Crystal	Symmetry	System	measured	Method	Remark	Result
cubic calcium titanate	-	-	CaTiO3 (Pnma): volume 11.17 Å³/atom (298 K, diffraction)	rigid-ion Morse (force field)	-	mean atomic volume 11.4 Å³ per atom
Sc2InN3	Immm, #71	-	-	r2SCAN	-	mean atomic volume 11.8 Å³ per atom
ZrSnS4	P-3m1, #164	neutral point defect V_S (next to 3 Zr), pure-element reservoirs, 24-atom supercell	-	LDA	doubtful	defect formation energy 3.93 eV
BiSbTe3	R3m	-	-	HSE06	-	calculated bandgap energy 0.32 eV
AuYSe2	P3m1	-	-	PBE	-	mean atomic volume 27.9 Å³ per atom
Co2NiSi6	Immm	(100) surface, 3.8 Å film	-	BLYP	-	calculated bandgap energy 0.00 eV
TaWMoP3(010) surface	Amm2, #38	d_slab = 6.5 Å	-	PBEsol	-	surface energy per unit area 2.64 J/m2
W2GeSi3	Amm2, #38	neutral point defect V_Si (next to 5 Si and 5 W), 36 atoms/cell	-	PBE	-	average outward displacement of the defect's nearest neighbors -0.026 Å; largest displacement of a host atom 0.154 Å